Simulation summary

Within PBE, Mg1 P2 V1 (P6$_3$/mmc) is found to have a volumetric mass density of 3.533 g/cm³, an average nearest-neighbour interatomic distance of 2.484 angstrom, a unit-cell edge length a of 3.404 angstrom, a c-axis lattice parameter of 12.85 angstrom and a P–neighbour distance averaged over the 7 closest atoms of 2.585 angstrom. Within PBEsol, ordered NbAs$_{0.5}$P$_{0.5}$ (Pmm2) ((1,1) superlattice) is found to have a volumetric mass density of 7.411 g/cm³, an average nearest-neighbour interatomic distance of 2.548 angstrom, a unit-cell edge length a of 3.373 angstrom, a unit-cell edge length b of 3.377 angstrom, a c-axis lattice parameter of 11.47 angstrom and a P–neighbour distance averaged over the 6 closest atoms of 2.539 angstrom. Within PBE, ordered Ti$_{0.5}$Zr$_{0.5}$N (C2/m) is found to have a volumetric mass density of 6.333 g/cm³, an average nearest-neighbour interatomic distance of 2.165 angstrom, a unit-cell edge length a of 10.40 angstrom, a unit-cell edge length b of 3.139 angstrom, a c-axis lattice parameter of 5.451 angstrom and a cell angle beta (conventional cell) of 99.97 deg. ordered LiCl$_{0.5}$Br$_{0.5}$ (Pmc2$_1$) was studied in PBEsol, where its volumetric mass density equals 2.414 g/cm³, its average nearest-neighbour interatomic distance equals 2.394 angstrom, its unit-cell edge length a equals 4.016 angstrom, its unit-cell edge length b equals 6.940 angstrom, its c-axis lattice parameter equals 6.380 angstrom and its Li–neighbour distance averaged over the 4 closest atoms equals 2.438 angstrom. ordered Zn$_{0.5}$Cd$_{0.5}$Te (P3m1) ((3,3) superlattice) was studied in PBE, where its volumetric mass density equals 5.470 g/cm³, its average nearest-neighbour interatomic distance equals 2.747 angstrom, its unit-cell edge length a equals 4.510 angstrom, its c-axis lattice parameter equals 22.39 angstrom, its Zn–neighbour distance averaged over the 4 closest atoms equals 2.722 angstrom and its Cd–neighbour distance averaged over the 4 closest atoms equals 2.830 angstrom. Al1 In2 P1 Sb2 (I$\bar{4}$m2) was studied in PBEsol, where its volumetric mass density equals 4.990 g/cm³, its average nearest-neighbour interatomic distance equals 2.623 angstrom, its unit-cell edge length a equals 4.362 angstrom, its c-axis lattice parameter equals 18.57 angstrom and its P–neighbour distance averaged over the 4 closest atoms equals 2.590 angstrom. Within PBE, Ti2AlSb (Pmmm) is found to have a volumetric mass density of 5.701 g/cm³, an average nearest-neighbour interatomic distance of 2.853 angstrom, a unit-cell edge length a of 3.945 angstrom, a unit-cell edge length b of 4.124 angstrom, a c-axis lattice parameter of 4.377 angstrom and a Sb–neighbour distance averaged over the 12 closest atoms of 2.936 angstrom. O3 W1 (R$\bar{3}$c) was studied in PBEsol, where its volumetric mass density equals 7.164 g/cm³, its average nearest-neighbour interatomic distance equals 1.900 angstrom, its unit-cell edge length a equals 5.319 angstrom, its c-axis lattice parameter equals 13.16 angstrom and its W–neighbour distance averaged over the 6 closest atoms equals 1.900 angstrom. Experimentally, O3 W1 (P21/c) has a density of 7.29 g/cm³ (298 K). Within PBEsol, Ag2 Ge1 Li1 (Fm$\bar{3}$m) is found to have a volumetric mass density of 7.843 g/cm³, an average nearest-neighbour interatomic distance of 2.728 angstrom, a unit-cell edge length a of 6.300 angstrom and a Ge–neighbour distance averaged over the 8 closest atoms of 2.728 angstrom. When it is measured, a = 6.326 Å (diffraction). In1 Na1 Se2 (I$\bar{4}$2d) was studied in r2SCAN, where its volumetric mass density equals 4.046 g/cm³, its average nearest-neighbour interatomic distance equals 2.666 angstrom, its unit-cell edge length a equals 6.741 angstrom, its c-axis lattice parameter equals 10.68 angstrom and its Na–neighbour distance averaged over the 4 closest atoms equals 2.883 angstrom. Within PBE, Al1 As1 Co1 Cu1 (Pmn2$_1$) is found to have a volumetric mass density of 6.673 g/cm³, an average nearest-neighbour interatomic distance of 2.360 angstrom, a unit-cell edge length a of 3.184 angstrom, a unit-cell edge length b of 5.943 angstrom, a c-axis lattice parameter of 5.903 angstrom and an Al–neighbour distance averaged over the 8 closest atoms of 2.626 angstrom. ordered PdSi$_{0.5}$Ge$_{0.5}$ (Pmc2$_1$) ((1,1) superlattice) was studied in PBE, where its volumetric mass density equals 8.224 g/cm³, its average nearest-neighbour interatomic distance equals 2.485 angstrom, its unit-cell edge length a equals 3.501 angstrom, its unit-cell edge length b equals 6.275 angstrom, its c-axis lattice parameter equals 5.763 angstrom and its Ge–neighbour distance averaged over the 8 closest atoms equals 2.654 angstrom. Within LDA, Al2 Ga1 In1 N4 (P3m1) ((2,2) superlattice) is found to have a volumetric mass density of 5.255 g/cm³, an average nearest-neighbour interatomic distance of 1.916 angstrom, a unit-cell edge length a of 3.200 angstrom, a c-axis lattice parameter of 20.99 angstrom, a Ga–neighbour distance averaged over the 4 closest atoms of 1.949 angstrom and an In–neighbour distance averaged over the 4 closest atoms of 2.084 angstrom. Within PBEsol, TiVMo2N4 (P-6m2) (1 + 1 superlattice) is found to have a volumetric mass density of 7.653 g/cm³, an average nearest-neighbour interatomic distance of 2.109 angstrom, a unit-cell edge length a of 2.818 angstrom, a c-axis lattice parameter of 10.94 angstrom, a Ti–neighbour distance averaged over the 6 closest atoms of 2.154 angstrom and a V–neighbour distance averaged over the 6 closest atoms of 2.079 angstrom. Within PBEsol, Ag2 Au1 Cu1 Pd2 Sn2 (Pm) ((1,1) superlattice) is found to have a volumetric mass density of 11.41 g/cm³, an average nearest-neighbour interatomic distance of 2.716 angstrom, a unit-cell edge length a of 5.280 angstrom, a unit-cell edge length b of 4.490 angstrom, a c-axis lattice parameter of 5.697 angstrom and a cell angle beta (conventional cell) of 93.41 deg. Within PBEsol, Ag1 Cu2 In1 (P4/mmm) is found to have a volumetric mass density of 9.669 g/cm³, an average nearest-neighbour interatomic distance of 2.723 angstrom, a unit-cell edge length a of 4.083 angstrom, a c-axis lattice parameter of 3.604 angstrom and a Cu–neighbour distance averaged over the 12 closest atoms of 2.778 angstrom.